We ran PET-OMat-S (machine-learned potential) on tetragonal La₃RhS₂ [I4/mmm, tetragonal] and found that its shear modulus (Hill average) is 30.07 GPa, its Young's modulus (Hill average) is 79.37 GPa, its elastic constant C11 is 101.7 GPa, its elastic constant C12 is 66.68 GPa, its elastic constant C13 is 46.29 GPa and its elastic constant C33 is 140.7 GPa.

When orthorhombic Rb₂Ag₂HfSe₄ [C222, orthorhombic] (with the lattice vectors of Rb₂Ag₂HfS₄) is calculated with PBEsol, the calculated band gap is 1.6 eV.

We ran HSE03+SOC on rhombohedral MgPd₄O₈ [R3̄m, rhombohedral] (remark: doubtful) and found that its calculated smallest direct gap is 1.041 eV.

We ran PET-OMat-S (machine-learned potential) on NaRhSe2 [R-3m] and found that its elastic constant C44 is 19.32 GPa, its Poisson's ratio (Hill average) is 0.293, its longitudinal speed of sound in a polycrystal is 3.945 km/s, its transverse speed of sound in a polycrystal is 2.134 km/s and its elastic Debye temperature is 257.3 K.

We ran PBEsol on PtTiGeSi [P4mm] and found that its formation energy is -0.5 eV/atom.

When wurtzite zinc monoselenide [P6₃mc, hexagonal] (wurtzite starting geometry) is calculated with r2SCAN, the energy relative to the P63mc (form 1) structure is 3.06 meV/atom.

We ran r²SCAN+D3(BJ) on orthorhombic vanadium(IV) oxybromide [Immm, orthorhombic] (magnetic moments reversed on every other (001) plane) and found that its density is 4.510 g/cm³ and its mean distance to the nearest neighbour is 2.168 Å.

When Re2SnS6 [P3m1] is calculated with r²SCAN+D3(BJ), the density is 6.476 g/cm³, the mean distance to the nearest neighbour is 2.451 Å, the lattice constant a is 3.375 Å, the lattice constant c is 17.77 Å and the mean distance from the Re site to its 6 nearest neighbours is 2.407 Å.

In the lab, unstrained Nb (Im-3m) shows a refractive index of 2.82 (at 633 nm). When columbium (+1.6% biaxial strain parallel to (110)) is calculated with r2SCAN (remark: doubtful: two programs disagree under PBEsol), the refractive index at 589 nm is 2.955.

We ran AM05 on A15 V3Au [Pm-3n] and found that its density of states within about 0.2 eV of the Fermi level is 1.802 states/eV per atom.

We ran PBEsol+DMFT on monoclinic CoCu₆ [C2/m, monoclinic] and found that its calculated band gap is 0.0 eV.

We ran SevenNet-l3i5 (machine-learned potential) on tetragonal ScTi₂Cr₃ [P4/mmm, tetragonal] (remark: not the ground state) and found that its shear modulus (Hill average) is 11.50 GPa, its Young's modulus (Hill average) is 33.60 GPa, its elastic constant C11 is 203.7 GPa, its elastic constant C12 is 115.8 GPa, its elastic constant C13 is 116.6 GPa and its elastic constant C33 is 188.5 GPa.

We ran HSE06 on Zr2TiCN2 [P3m1] (+3.6% shear strain between [0001] and [1-100]) and found that its calculated band gap is 0.0 eV.

We ran LDA on tetragonal Ti₂Rh [I4/mmm, tetragonal] and found that its volume is 14 Å³/atom.

We ran PBEsol on cubic TiRhAuSn [F4̄3m, cubic] and found that its formation energy is -0.4 eV/atom.

We ran r2SCAN on orthorhombic Rb₂MnBr₄ [Fmmm, orthorhombic] and found that its volume is 34 Å³/atom.

In the lab, NbAs2 (C2/m) shows a volume of 18.01 Å³/atom (295 K, diffraction). We ran MACE-MPA-0 (machine-learned potential) on monoclinic niobium diarsenide [C2/m, monoclinic] (initial space group C2/m) and found that its volume is 18 Å³/atom.

When monoclinic ZrTiVSe₆ [Cm, monoclinic] is calculated with MS-B86bl, the calculated band gap is 0.0 eV.

We ran PBEsol+DMFT on tetragonal CaLaMn₄Ge₄ [P4/mmm, tetragonal] and found that its largest lasting moment of a d shell in the paramagnet is 2.379 μB and its largest instantaneous moment of a d shell is 2.893 μB.

We ran BLYP on monoclinic In₄GaSb₂As₃ [Cm, monoclinic] and found that its calculated band gap is 0.0 eV.

We ran r²SCAN-L on rhombohedral HgWF₆ [R3̄, rhombohedral] (remark: doubtful) and found that its hole mass (harmonic mean over directions) is 3.595 m_e.

When monoclinic BaSrCuAsO [Pm, monoclinic] (Pm ordering, 57% unlike pairs) is calculated with PBEsol, the volume is 22 Å³/atom.

Experiment gives CuAlO2 (R-3m) a volume of 10.04 Å³/atom (diffraction). We ran r2SCAN on beta-copper aluminum dioxide and found that its volume is 11 Å³/atom.

When tetragonal Hf₆RuRh [I4/mmm, tetragonal] is calculated with PET-OMat-S (machine-learned potential), the volume is 20 Å³/atom.

When Cs2RbTl3I6 [C2/m] (-3.6% biaxial strain in the (001) plane) is calculated with HSE06, the volume is 49 Å³/atom.

When La4Sn3 [R-3] is calculated with r2SCAN, the formation energy is -0.9 eV/atom.

We ran HSE06 on orthorhombic Sn₃Mg₂Se₂Te₃ [Immm, orthorhombic] (-0.75% biaxial strain parallel to (001)) and found that its calculated band gap is 0.6 eV.

When rhombohedral PbSi₇C₃Ge₅ [R3m, rhombohedral] (under an applied pressure of 12 GPa) is calculated with HSE06, the volume is 16 Å³/atom.

When tetragonal CeIrSn₃ [I4mm, tetragonal] is calculated with MS1, the density of states within about 0.2 eV of the Fermi level is 0.413 states/eV per atom, the spin polarisation near the Fermi level is 25.23 % and the largest spin moment on one atom is 0.976 μB.

When trigonal HfNbS₄ [P3̄m1, trigonal] is calculated with PBEsol+DMFT, the calculated band gap is 0.0 eV.

We ran r²SCAN+D3(BJ) on trigonal In₆TeSe₂S₃ [P3m1, trigonal] (-3% strain applied along the [112̄0] axis) and found that its energy relative to the unstrained cell is 5.515 meV/atom and its uniaxial stress, positive in tension is -2.056 GPa.

When hexagonal GdAgO₂ [P6₃/mmc, hexagonal] is calculated with PBEsol, the volume is 17 Å³/atom.